Simulation summary

## cobalt dioxide (CoO2) (No. 46)
a study of an altermagnet's splitting in HSE06 (with r2SCAN+U's k-mesh correction) results
HSE06 mean altermagnetic band splitting: 0.043 eV

## Zr5Ir3 (P63/mcm)
DFT (r2SCAN) results
cell volume per atom: 19.3 Å³ per atom
expt.: Zr5Ir3 (P6122): volume = 20.09 Å³/atom (diffraction)

## K2MnVBr6 (P21/c)
r2SCAN+U results
net magnetic moment μ: 0.80 μB/atom

## CsI (P63/mmc)
DFT (PBE) results
cell volume per atom: 162.6 Å³ per atom
expt.: CsI (Pm-3m): volume = 47.62 Å³/atom (diffraction)

## CdRuZr2 (No. 225)
DFT (r2SCAN) results
shear modulus G: 24 GPa
Young's modulus E: 67 GPa

## CdCs2IBr3 (No. 129)
r2SCAN+rVV10 results
net magnetic moment μ: 0.00 μB/atom

## BeV2O4 (I41/a)
r2SCAN+U results
cell volume per atom: 9.1 Å³ per atom

## MnCo (I41/amd)
DFT (PBE) results
formation energy per atom: 0.00 eV per atom